At the rev-vdW-DF2 level, a (0 0 1)-oriented tetragonal Ta2HfC3 surface (I4/mmm, no. 139) (13.5 Å thick) shows a work function Φ of 3.93 eV.
At the r²SCAN+rVV10 level, a (1 1 0)-oriented tetragonal BiPd2SrP surface (I4mm, no. 107) (4.4 Å thick) shows a work function Φ of 3.77 eV.
According to r²SCAN, a (0 1 0)-oriented monoclinic TiHfSi2 surface (P21/m, no. 11) (7.4 Å thick) has a work function Φ of 3.75 eV.
At the PBE+rVV10L level, a (0 1 0)-oriented orthorhombic WTi surface (Cmmm, no. 65) (13.7 Å thick) shows a work function Φ of 4.69 eV.
At the r²SCAN level, the (100) surface of ThRu2Ge2 (I4/mmm) (8.5 Å film) shows a work function Φ of 4.23 eV.
At the HSE06 level, a (1 0 1)-oriented PtS-type PtO surface (5.3 Å thick) (remark: doubtful) shows a work function Φ of 5.83 eV.
At the r²SCAN level, the (100) surface of TaWSi4 (C2/m) (4.0 Å film) shows a work function Φ of 4.42 eV.
According to PBEsol, a (1 0 0)-oriented orthorhombic Sn2AgCo surface (Pmn21, no. 31) (3.9 Å thick) has a work function Φ of 4.04 eV.
At the PBE level, a (1 1 0)-oriented B2 FeCo surface (4.0 Å thick) shows a work function Φ of 4.45 eV.
According to r²SCAN, a (0 0 1)-oriented tetragonal SnCuAg surface (I4/mmm, no. 139) (12.6 Å thick) has a work function Φ of 4.37 eV.
At the rVV10 level, a (1 1 0)-oriented CsCl-type RhSc surface (11.3 Å thick) shows a work function Φ of 4.22 eV.
At the PBE level, the (11-20) surface of HfNbCrN3 (P3m1) (4.8 Å film) (remark: doubtful) shows a work function Φ of 3.63 eV.
At the r²SCAN level, a (1 0 0)-oriented orthorhombic Mo2W5 surface (Fmmm, no. 69) (4.7 Å thick) shows a work function Φ of 4.16 eV.
At the LDA level, the (001) surface of Pd4Se (P-421c) (5.6 Å film) shows a work function Φ of 5.20 eV.
At the PBE level, a (0 0 1)-oriented monoclinic Bi2In2Ni3 surface (C2/m, no. 12) (5.2 Å thick) shows a work function Φ of 4.08 eV.
In experiments on AlNi (CsCl structure (B2), Pm-3m), the work function is 4.81 eV ((110) face, photoemission low-energy cutoff). According to PBEsol, a (10-10)-oriented rhombohedral AlNi surface (R-3m, no. 166) (3.9 Å thick) has a work function Φ of 4.53 eV.